DFT results

GGA-PBEsol predicts that the (110) surface of rock-salt TiN in Fm-3m (4.5 Å film) has a density of states within about 0.2 eV of the Fermi level of 0.551 states/eV per atom. r²SCAN gives the (11-20) surface of GeSi3 in P3m1 (15.6 Å film, hydrogen-capped) an electron affinity of 3.43 eV. GGA-PBEsol gives AlIn3P2Sb2 in Fmm2 a formation energy of -0.13 eV per atom. GGA-PBE predicts that a sodium-on-lithium substitution (site 2 of 5) in trigonal CuLi5Cl6 in P3m1 (1 in 15) has a substitution energy of 0.27 eV. r²SCAN predicts that Pb substituting for Sb in La2Sb in I4/mmm (1 in 10) (remark: doubtful: it includes the strain energy of another functional's geometry) has a substitution energy of 1.26 eV. GW (G₀W₀@PBE) predicts that cubic double perovskite WZnSr2O6 has a calculated band gap of 4.46 eV. DFT-LDA predicts that tetragonal Y2GeMoS8 in I-4m2 (remark: doubtful: it includes the strain energy of another functional's geometry) has a formation energy of -1.13 eV per atom. Measurements on TiZrO4 (alloy, Pbcn) find a band gap of 3.65 eV (diffuse reflectance at room temperature). HSEsol predicts that monoclinic TiZrO4 in P21/m has a calculated smallest direct gap of 5.139 eV. LDA (VWN) predicts that B2 CoBe has a magnetic moment of 0.18 μB per atom. AM05 gives the ilmenite-type TaLiO3(11-20) surface in R-3 (7.9 Å film) an electron affinity of 2.76 eV. GGA-PBEsol gives a neutral scandium monovacancy in hexagonal Sc2O2S in P63/mmc (30-atom cell) a largest spin moment on one atom of 0.148 μB. r²SCAN gives a sheet of Si2Ge2H an ionization energy of 4.49 eV.